Task: estimate the DFT (LDA) result for orthorhombic HfSn2 (space group Cmcm, orthorhombic).
Answer: near-Fermi-level density of states (DOS, window half-width ≈ 0.2 eV) 0.376 states/eV per atom

Q: What does DFT-PBEsol give for Zn4TeSe3 (space group P-43m)?
A: The compression modulus is 61 GPa.

Task: estimate the PET-OMat-S (machine-learned potential) result for rhombohedral Zr2Ir3Cd2 (space group R-3m, rhombohedral) (-2.4% uniaxial deformation along [1-100]) (remark: without LO-TO splitting).
Answer: top zone-centre optical mode 203 cm-1

Q: What does r2SCAN+D3(BJ) give for rhombohedral CaAl2S4 (space group R-3m, rhombohedral) (remark: without LO-TO splitting)?
A: The top zone-centre optical mode is 599 cm-1.

Task: estimate the SCAN+rVV10 result for rhombohedral NiSnF6 (space group R-3, rhombohedral).
Answer: net magnetic moment μ 0.25 Bohr magnetons per atom

Task: estimate the DFT-PBEsol result for rock-salt CdS (space group Fm-3m, cubic) ((001) biaxial strain, ε = +1%).
Answer: cell volume per atom 19.9 Å3/atom
In experiments on unstrained CdS (F-43m), the volume is 24.81 Å³/atom (diffraction).

Task: estimate the optB86b-vdW result for cubic ScRu3C (space group Pm-3m, cubic).
Answer: cell volume per atom 13.3 Å3/atom

Q: What does DFT-HSE06 give for SrCa2Ga4 (space group Immm) (+3.6% biaxial strain in the (001) plane, other dimensions held)?
A: The lowest optical phonon frequency at Γ (imaginary shown as negative) is 61.37 cm-1.

Task: estimate the DFT (LDA) result for tetragonal MgHfBi (space group P4/nmm, tetragonal).
Answer: computed band gap Eg 0.00 eV

Task: estimate the B3LYP result for monoclinic Sr2Sc3InO8 (space group Cm, monoclinic) (remark: without LO-TO splitting).
Answer: top zone-centre optical mode 649 cm-1

Q: What does DFT-r2SCAN give for Na2InRhCl6 (space group R3)?
A: The electron band mass is 0.81 m0.

Task: estimate the B3LYP+SOC result for tetragonal BePbZn2S4 (space group I-42m, tetragonal).
Answer: cell volume per atom 22.0 Å3/atom

Task: estimate the SCAN+rVV10 result for tetragonal ordered In0.8Al0.2Sb (space group I-4, tetragonal) (remark: doubtful: it includes the strain energy of another functional's geometry).
Answer: ΔHf -0.16 eV per atom

Q: What does DFT-r2SCAN give for cubic Li3Sb (space group Pm-3n, cubic)?
A: The cell volume per atom is 17.9 Å3/atom.
As measured, Li3Sb (Fm-3m) has a volume of 17.75 Å³/atom (diffraction).

Task: estimate the DFT-PBEsol result for Sr3Ca3Pt3Ag2Au (space group C2) (+1.2% biaxial strain in the (100) plane).
Answer: near-Fermi-level density of states (DOS, window half-width ≈ 0.4 eV) 0.409 states/eV per atom, strain energy 2.276 meV per atom and mean biaxial stress (tension positive) 1.165 GPa

Task: estimate the DFT-PBEsol result for tetragonal ordered Cd0.4Zn0.6O (space group I-4m2, tetragonal).
Answer: cell volume per atom 13.3 Å3/atom

Task: estimate the SCAN+rVV10 result for trigonal TaMoS3Se (space group P3m1, trigonal).
Answer: ΔHf -0.98 eV per atom

Q: What does PET-OMat-S (machine-learned potential) give for cubic ScNiAs (space group F-43m, cubic) ((001) biaxial strain, ε = -1.5%)?
A: The cell volume per atom is 16.2 Å3/atom.

Q: What does DFT-r2SCAN give for monoclinic Sc4GeSe2O (space group P2/m, monoclinic)?
A: The mean O-site bond distance (CN = 6) is 2.433 angstrom.

Task: estimate the MACE-MPA-0 (machine-learned potential) result for orthorhombic PdRh2 (space group Immm, orthorhombic).
Answer: cell volume per atom 14.5 Å3/atom

Q: What does DFT-PBEsol give for cubic RbLiO (space group F-43m, cubic)?
A: The ΔHf is -0.95 eV per atom.

Q: What does DFT-PBEsol give for rhombohedral SrPdCl6 (space group R-3m, rhombohedral) (remark: without LO-TO splitting)?
A: The top zone-centre optical mode is 324 cm-1.

Task: estimate the DFT-PBEsol result for rhombohedral ordered Ge0.5Sn0.5S0.75Se0.25 (space group R3m, rhombohedral) (+3.38% shear, axes [1-100] and [0001]) (remark: without LO-TO splitting).
Answer: top zone-centre optical mode 246 cm-1

Task: estimate the DFT-HSE06 result for Ba5Sb4 (space group Cmce).
Answer: computed band gap Eg 0.78 eV